Simulation summary

According to r2SCAN+rVV10, CdGe2S4 (I-4) has a mean atomic volume of 22.8 Å³ per atom. At the DFT-r2SCAN level, PbTlNa2 (Fm-3m) shows a mean atomic volume of 27.2 Å³ per atom. At the DFT-PBEsol level, ScUC2 (R-3m) shows a mean atomic volume of 13.9 Å³ per atom. At the r2SCAN+rVV10 level, Ba4BiNTe (I4mm) shows a mean atomic volume of 37.0 Å³ per atom. At the vdW-DF3-opt2 level, TiOF2 (P4/mmm) shows a mean atomic volume of 14.1 Å³ per atom. At the r2SCAN+rVV10 level, CaHSeI (Ima2) shows a mean atomic volume of 28.8 Å³ per atom. According to r2SCAN+rVV10, Be2LiKF6 (C2/c) has a mean atomic volume of 10.8 Å³ per atom. According to DFT-HSE06, BaO (F-43m) has a mean atomic volume of 25.8 Å³ per atom. At the DFT-r2SCAN level, La2SbH3 (P-3m1) shows a mean atomic volume of 18.6 Å³ per atom. At the DFT-HSE06 level, CdCaSrSb2 (Cmc2_1) shows a mean atomic volume of 31.6 Å³ per atom. At the DFT-r2SCAN level, TiCaLi2O4 (Pnma) shows a mean atomic volume of 11.7 Å³ per atom. According to vdW-DF2, BrCl (Cmcm) has a mean atomic volume of 31.7 Å³ per atom. At the r2SCAN+rVV10 level, KNa2AgBr4 (I-4m2) shows a mean atomic volume of 27.4 Å³ per atom. At the DFT-r2SCAN level, Cs2AgSnCl5 (Ima2) shows a mean atomic volume of 35.2 Å³ per atom. At the DFT-r2SCAN level, NbTaBaO6 (Pc) shows a mean atomic volume of 13.9 Å³ per atom. At the r2SCAN+D4 level, WMo2Se6 (P3m1) shows a mean atomic volume of 20.8 Å³ per atom. At the DFT-r2SCAN level, ZrLiCsTe3 (Cmcm) shows a mean atomic volume of 33.9 Å³ per atom. At the DFT-PBEsol level, Zn9Mo (R-3m) shows a mean atomic volume of 14.1 Å³ per atom. At the r2SCAN+rVV10 level, HgRh2Te (P-6m2) shows a mean atomic volume of 19.2 Å³ per atom. At the r2SCAN+rVV10 level, Cd3Sr2BaSb4 (I-42d) shows a mean atomic volume of 30.2 Å³ per atom. At the DFT-PBEsol level, TbFe2B2 (I4/mmm) shows a mean atomic volume of 11.9 Å³ per atom. According to DFT-r2SCAN, ZnBa2O2Te (P4/mmm) has a mean atomic volume of 22.2 Å³ per atom. At the DFT-PBEsol level, MgVFe4Si2 (P4/mmm) shows a mean atomic volume of 10.9 Å³ per atom. According to DFT-r2SCAN, TiPbF6 (R-3) has a mean atomic volume of 13.0 Å³ per atom. At the r2SCAN+D4 level, RhTeCl (C2/m) shows a mean atomic volume of 23.5 Å³ per atom. According to DFT-r2SCAN, LuScAl2O6 (P31m) (no spin) has a mean atomic volume of 10.7 Å³ per atom. At the DFT-PBEsol level, TcBa2NaH6 (P-3m1) shows a mean atomic volume of 15.3 Å³ per atom. At the DFT-r2SCAN level, PbSiO3 (P2/c) shows a mean atomic volume of 15.0 Å³ per atom. In experiments on it, the volume is 14.93 Å³/atom (diffraction). At the r2SCAN+rVV10 level, AsI6P (R3) shows a mean atomic volume of 39.9 Å³ per atom. According to r2SCAN+D4, Y2O2(CO3) (Cmcm) has a mean atomic volume of 12.0 Å³ per atom. According to DFT-r2SCAN, ilmenite-type VCuO3 (R-3) has a mean atomic volume of 9.9 Å³ per atom. According to DFT-r2SCAN, WMoC2 (P-6m2) has a mean atomic volume of 10.4 Å³ per atom.